How well do first-principles methods describe SrSn(PO4)2 (C2/c)?

Density. Experiment gives 4.146 g/cm³ (single crystal, 298 K, X-ray density, single-crystal X-ray diffraction). Calculations give 4.1 g/cm³ with r2SCAN and 4.06 g/cm³ with HSE06.

Volume. Measurements give 13.23 Å³/atom (293 K, diffraction). Calculations give 13.51 Å³/atom with HSE06 and 13.36 Å³/atom with r2SCAN.